First-principles data

Within GGA-PBEsol, Mg₂AlVO₆ (R3, No. 146) is found to have a volume of 9.6 Å³/atom.

Within rev-vdW-DF2, HfSn₃S₆Se₂ (P3m1, No. 156) is found to have a volume of 23.7 Å³/atom.

Within HSEsol, TiCo₆Al₅ (Cmmm, No. 65) is found to have a volume of 11.1 Å³/atom.

Within GGA-PBEsol, ZrNbCAs (P3m1, No. 156) is found to have a volume of 14.9 Å³/atom.

BaAgZn₂ (R3̄m, No. 166) was studied in HISS, where its volume equals 26.6 Å³/atom.

Within GGA-PBEsol, Cs₆BiSbSe₆ (R3m, No. 160) is found to have a volume of 39.7 Å³/atom.

C₂₀H₈N₂S₄ (P2₁, No. 4) (pressure: 1.5 GPa) was studied in HSE06+D3(BJ), where its volume equals 10.8 Å³/atom. Experimentally, C20H8N2S4 (P21) at ambient pressure has a volume of 12.16 Å³/atom (298 K, diffraction).

Within GGA-PBEsol, Pd₂F₅ (C2/c, No. 15) is found to have a volume of 13.3 Å³/atom.

Within r²SCAN, TiPtSi₂ (Pmmm, No. 47) is found to have a volume of 14.1 Å³/atom.

Ni₂GeS₄ (Fd3̄m, No. 227) (+1.5% (001) biaxial strain) was studied in GGA-PBEsol, where its volume equals 16.4 Å³/atom.

Within GGA-PBEsol, EuPtGe3 (I4mm) is found to have a volume of 19.6 Å³/atom. As measured, it has a volume of 20.05 Å³/atom (293 K, diffraction).

Y3Al3Ta2O14 (C2) was studied in r²SCAN, where its volume equals 13.7 Å³/atom.

Within GGA-PBEsol, Na₂MnTeO₆ (R3, No. 146) (ferromagnetically ordered) is found to have a volume of 12.1 Å³/atom.

BaMg₂Au₂ (I4/mmm, No. 139) was studied in r²SCAN, where its volume equals 25.2 Å³/atom.

Within GGA-PBEsol, LaSb (P6₃/mmc, No. 194) is found to have a volume of 34.8 Å³/atom. Experiment gives LaSb (Fm-3m) a volume of 33.93 Å³/atom (diffraction).

VMo₃S₇Se (P3m1, No. 156) was studied in r2SCAN+D3(BJ), where its volume equals 18.1 Å³/atom.